Simulation summary

Formula & Space group & Case & Functional & Remark & Result & expt. \\
\hline
Al5GaPAs2Sb3 & Cm & - & r²SCAN & - & average volume per atom 26 Å³/atom & - \\
ZrPdSn(11$\bar{2}$0) surface & P6$_{3}$/mmc & 9.3 Å thin film & r2SCAN+D3(BJ) & - & surface energy 1.8 J/m^2 & - \\
Mo3S4 & R-3 & - & r²SCAN & - & unit-cell parameter a 9.239 Å; cell length c 10.98 Å & a = 9.2, c = 10.88 Å (α) \\
NbTi$_{2}$SiC$_{4}$ & Pm & - & PBEsol & doubtful: the cells may differ in a second way, such as a distortion that only some of them made, so their differences needn't come from the stated change & N(E) within ~0.4 eV of E$_{F}$ 0.368 states/eV per atom & - \\
MgLaCuZn(110) surface & F$\bar{4}$3m & 7.3 Å thin film & PBEsol & - & N(E) within ~0.2 eV of E$_{F}$ 0.864 states/eV per atom & - \\
2H-vanadium diselenide & - & - & HSE06+D3(BJ) & doubtful & theoretical VBM–CBM gap 0.2 eV & - \\
scandium fluoride & Pm$\bar{3}$m & F-site Cl, 1 out of 24 & HSE06 & - & ΔE$_{sub}$ 3.1 eV & - \\
Pd4Ni5 & I4/mmm & neutral Pd vacancy, 27-atom cell & r²SCAN & - & N(E) within ~0.4 eV of E$_{F}$ 0.899 states/eV per atom; near-E$_{F}$ spin polarization -69.66 %; total spin magnetic moment of the cell 16.41 Bohr magnetons; largest local magnetic moment (spin contribution) 0.979 Bohr magnetons & - \\
Pt$_{2}$Ni$_{5}$Ga$_{2}$ & C2/m & - & HSE06 & - & N(E) within ~0.2 eV of E$_{F}$ 0.581 states/eV per atom & - \\
Sr$_{2}$ScBiO$_{6}$(11$\bar{2}$0) surface & R$\bar{3}$ & 11.6 Å thin film & PBEsol & - & E$_{vac}$ − E$_{CBM}$ 4.7 eV & - \\
TaCu & P4/nmm & - & PET-MAD-S 1.6 (machine-learned potential) & - & average volume per atom 15 Å³/atom & - \\
La$_{2}$MnPt$_{9}$ & P4/mmm & neutral Pt monovacancy (site 2 of 4), periodic cell with 24 atoms & PBEsol & - & average outward displacement of the defect's nearest neighbors -0.019 Å; maximum displacement of a host atom from its unrelaxed position 0.156 Å & - \\
ScTeI & P3m1 & 2D sheet, 1L & rVV10 & - & cleaving energy 0.3 J/m^2 & - \\
ZnCd$_{4}$Se$_{2}$S$_{3}$ & C2 & - & PET-MAD-S 1.6 (machine-learned potential) & - & incompressibility 58 GPa & - \\
In$_{3}$SeF$_{7}$ & P3m1 & 2D sheet, 2 layers thick & r2SCAN+D3(BJ) & doubtful & IP 7.6 eV & - \\
Hf$_{4}$Sb$_{2}$AsP(11$\bar{2}$0) surface & P$\bar{3}$m1 & 7.6 Å thin film & HISS & - & WF 4.2 eV & - \\
Zn$_{2}$Al$_{3}$(10$\bar{1}$0) surface & P$\bar{3}$m1 & 9.7 Å thin film & r²SCAN & doubtful & N(E) within ~0.2 eV of E$_{F}$ 0.343 states/eV per atom & - \\
WSTe & Pmma & 2D sheet, 2 layers thick & r2SCAN+D3(BJ) & - & IP 5.0 eV & - \\
Cu3NiTe4 & P-43m & Sb substituting for Te, 1 in 16 & PBEsol & - & unit-cell parameter a 5.619 Å; mean dopant-site bond length (CN = 4) 2.531 Å; volume change per atom -0.758 % & - \\
InBiTe2 & R-3m & (11-20) surface, 4.5 Å film & HSE06 & - & theoretical smallest direct gap 1.111 eV & - \\
W$_{2}$MoSe$_{2}$Te$_{4}$ & P$\bar{6}$m2 & Mo-site Nb, 1 out of 4 & r2SCAN+rVV10 & doubtful: the moment doesn't fit the electron count, so bands are partly filled on this k-mesh & theoretical largest spacing between adjacent energy levels near the Fermi level 0.431 eV; theoretical HOMO-LUMO energy gap ΔE$_{HL}$ 0.000 eV & - \\
potassium tantalate & Pm$\bar{3}$m & K-site Na, 1 out of 8 & HSE06 & - & theoretical largest spacing between adjacent energy levels near the Fermi level 3.587 eV; theoretical HOMO-LUMO energy gap ΔE$_{HL}$ 3.587 eV & undoped KTaO3 (Pm-3m): band gap = 3.5 eV (powder, diffuse reflectance) \\
BaGeP$_{2}$(110) surface & I$\bar{4}$2d & 15.2 Å thin film & HISS & - & theoretical VBM–CBM gap 1.7 eV & - \\
Hf$_{3}$CoGe$_{2}$(100) surface & Pnma & 15.8 Å thin film & r2SCAN+rVV10 & - & WF 4.3 eV & - \\